First-principles data

C$_3$H$_5$N$_3$O$_8$ (Cmc2$_1$, #36), biaxial ε$_∥$ = -0.5%, (001) plane; r2SCAN+D3(BJ) (remark: doubtful); hole effective mass (harmonic mean over directions) 5.915 m0
Li2HfZr3N6 (Cm); PET-OMat-S (machine-learned potential); V/N 12 Å^3/atom
BiCo$_2$O$_6$ (P$\bar{3}$1m, #162); r2SCAN; cell length a 4.874 Å; cell length c 4.605 Å; crystallographic density D$_x$ 7.411 g cm⁻³; avg. NN distance r$_{NN}$ 1.888 Å
CuGa$_2$Ir$_4$Mn (P4/mmm, #123); r2SCAN; average DOS within approximately ±0.4 eV of the Fermi level 0.596 states/eV per atom; maximum spin magnetic moment on a single atom 3.652 μB
CoNbSi$_2$Zr (I$\bar{4}$m2, #119); SevenNet-l3i5 (machine-learned potential); bulk modulus K 161 GPa
AuSb$_4$Sn$_5$ (I4/mmm, #139); PET-OMat-S (machine-learned potential); E$_f$ 0.0 eV/atom
AlCoNO (Pmc2$_1$, #26); r2SCAN (remark: not the ground state); maximum spin magnetic moment on a single atom 2.587 μB
S$_3$SeVW (P3m1, #156); HSE06+D3(BJ); E$_f$ -1.0 eV/atom
Ga$_7$Ni$_2$Sc (I4/mmm, #139); PBEsol+DMFT; largest long-lived d-shell local moment in the paramagnetic state 0.030 μB; instantaneous d-shell moment (maximum over sites) 0.975 μB; quasiparticle mass enhancement 1.054
C30H12O4 (P-1), at 4 GPa; r2SCAN+rVV10; effective mass of electrons 2.04 m0
AsIn$_8$PS$_4$ (Amm2, #38); vdW-DF-C09; average DOS within approximately ±0.4 eV of the Fermi level 0.247 states/eV per atom
B$_2$FeInO$_6$ (R$\bar{3}$, #148), spin spiral with a rotation angle of 120°; HSE06; net magnetization 0.0 μ_B/atom
NiTa$_2$ (I4/mmm, #139); vdW-DF-C09; V/N 15 Å^3/atom; vs experimental value: NiTa2 (I4/mcm): volume = 15.55 Å³/atom (diffraction)
B2 CoGa (Pm-3m), -1.5% biaxial strain in the (111) plane; PBEsol; computed bandgap energy 0.0 eV
CrOCl, sheet, +0.5% uniaxial strain in its plane, at right angles to a shortest lattice vector; PBEsol+U; maximum spin magnetic moment on a single atom 3.057 μB; strain-induced change in total energy 0.242 meV atom⁻¹; σ$_{2D}$ (uniaxial, tensile positive) 0.896 N/m
Nb2VMn3 (P63/mmc), spins 120° order; r2SCAN; computed bandgap energy 0.0 eV